Simulation summary

ordered W₀.₂₅Mo₀.₇₅ in No. 10, -1.5% biaxial strain parallel to (001) by BLYP => density of states within about 0.2 eV of the Fermi level 0.629 states/eV per atom
ordered Ga₀.₅Al₀.₅Sb in No. 160 by mBJ => theoretical smallest direct gap 1.159 eV
ordered Mg₀.₅Zn₀.₅SnO₃ in No. 146, +3.6% (0001) biaxial strain, out-of-plane dimension fixed by PBE+D3 (remark: doubtful) => hole mass (harmonic mean over directions) 2.229 m_e
TlO₄Cl in No. 216 by DFT-LDA => mean electron mass 0.75 m_e
CdTi₂SnO₆ in No. 146 by GGA-PBEsol => lattice constant a 5.263 Å, lattice constant c 15.39 Å, density 5.707 g/cm³, mean distance to the nearest neighbour 1.963 Å
V₂O₅ in No. 59, ε_[100] = -1%, uniaxial by DFT-LDA => hole mass (harmonic mean over directions) 1.786 m_e, energy relative to the unstrained cell 0.832 meV/atom, uniaxial stress, positive in tension -2.245 GPa
CoCu2Ag in P2/m by GGA-PBE => net moment 0.4 μB/atom
Co in No. 225 by GGA-PBEsol (remark: doubtful) => elastic constant C12 192.9 GPa, Poisson's ratio (Hill average) 0.293, longitudinal speed of sound in a polycrystal 6.424 km/s; vs observed: C12 160 GPa (298 K), Poisson's ratio 0.337 (β (fcc), 298 K); Co (P63/mmc): longitudinal speed of sound 5.88 km/s (293 K)
ordered AlSb₀.₇₅P₀.₂₅ in No. 215 by PET-OMat-S+D3(BJ) (machine-learned potential) => lowest optical phonon at the zone centre (negative if imaginary) 62.74 cm⁻¹
ordered Si₀.₅Ge₀.₃Sn₀.₂ in No. 160, -0.75% biaxial strain parallel to (0001) by GFN1-xTB (tight binding) => energy relative to the unstrained cell 1.364 meV/atom, mean in-plane stress, positive in tension -1.054 GPa
WGeSi in No. 8, ε_[100] = -1.2%, uniaxial by GGA-PBE => density of states within about 0.2 eV of the Fermi level 0.142 states/eV per atom
gamma-CuBr by GGA-PBEsol => density 5.456 g/cm³, mean distance to the nearest neighbour 2.420 Å, lattice constant a 5.590 Å, shortest distance from Cu to another atom 2.420 Å; vs observed: density 5.169 g/cm³ (zincblende, single crystal, 300 K, X-ray density), a = 5.691 Å (zincblende)
Cd5Ga3 in Pmmm, +3% biaxial strain in the (010) plane, other dimensions held by PET-MAD-S 1.6 (machine-learned potential) => energy relative to the unstrained cell 11.96 meV/atom, mean in-plane stress, positive in tension 2.841 GPa
Mg₂Hg₄Se₃Te₃ in No. 156 by RPBE+D3 => volume 32 Å³/atom
ZnSnO₃ in No. 155 by rigid-ion Morse (force field) => volume 11 Å³/atom
Ba2LaTaO6 in R-3, at 8 GPa by PET-OMAD-S (machine-learned potential) => volume 15 Å³/atom
KCrH₃ in No. 221 by r²SCAN => volume 12 Å³/atom
MgCdZnO3 in Cm by r²SCAN => lattice constant a 12.34 Å, lattice constant b 3.341 Å, lattice constant c 7.998 Å, density 5.215 g/cm³, mean distance to the nearest neighbour 2.001 Å, β of the conventional cell 105.0 °
Fe₂CoNi in No. 10, -2.4% (100) biaxial strain, out-of-plane dimension fixed by EAM (force field) => energy relative to the unstrained cell 17.04 meV/atom, mean in-plane stress, positive in tension -10.57 GPa
AuGa₃ in No. 38, +3% biaxial strain parallel to (001) by GGA-PBEsol => density of states within about 0.2 eV of the Fermi level 0.376 states/eV per atom, mean in-plane stress, positive in tension 1.528 GPa
ZrTaNb₄N₆ in No. 12, pressurized to 7.5 GPa by r2SCAN+rVV10 => density of states within about 0.4 eV of the Fermi level 0.286 states/eV per atom
HfZr4CN4 in Imm2, +1.5% shear strain between [100] and [001] by DFT-LDA => density of states within about 0.2 eV of the Fermi level 0.305 states/eV per atom
Li₂MnVO₅ in No. 129 by PBE+U => net moment 0.4 μB/atom
NiRu in No. 166 by WC => density of states within about 0.2 eV of the Fermi level 1.415 states/eV per atom, mean Fermi velocity 3.418 10⁵ m/s
CoAgAl in No. 216 by LAK (remark: not the ground state; doubtful: it includes the strain energy of another functional's geometry) => energy of formation 0.6 eV/atom
Ba₂SrTi₃O₉ in No. 123, ε_[001] = -0.5%, uniaxial by rigid-ion Morse (force field) => energy relative to the unstrained cell 0.147 meV/atom, uniaxial stress, positive in tension -0.737 GPa
ScInAlN₃ in No. 156, +2% biaxial strain parallel to (0001) by GGA-PBEsol => volume 11 Å³/atom
Mn₂FeTe₃ in No. 167, +1.5% biaxial strain parallel to (0001) by GGA-PBEsol => lattice constant a 7.211 Å, lattice constant c 15.61 Å, density 7.773 g/cm³, mean distance to the nearest neighbour 2.637 Å, shortest distance from Te to its first shell of neighbours 2.705 Å, longest distance from Te to its first shell of neighbours 2.775 Å
tetrataenite (NiFe) by GGA-PBEsol => lattice constant a 2.473 Å, lattice constant c 3.524 Å, density 8.825 g/cm³, mean distance to the nearest neighbour 2.473 Å, shortest distance from Fe to its first shell of neighbours 2.473 Å, longest distance from Fe to its first shell of neighbours 2.483 Å; vs observed: a = 2.533, c = 3.582 Å (diffraction); NiFe (tetrataenite, P4/mmm): density 8.275 g/cm³ (calculated from cell)
orthorhombic PtSi by GGA-PBE => volume 15 Å³/atom; vs observed: volume 14.95 Å³/atom (diffraction)
C15 CaPt₂ by GGA-PBEsol => volume 18 Å³/atom
wurtzite AlAs by WC => volume 23 Å³/atom; vs observed: AlAs (F-43m): volume 22.67 Å³/atom (diffraction)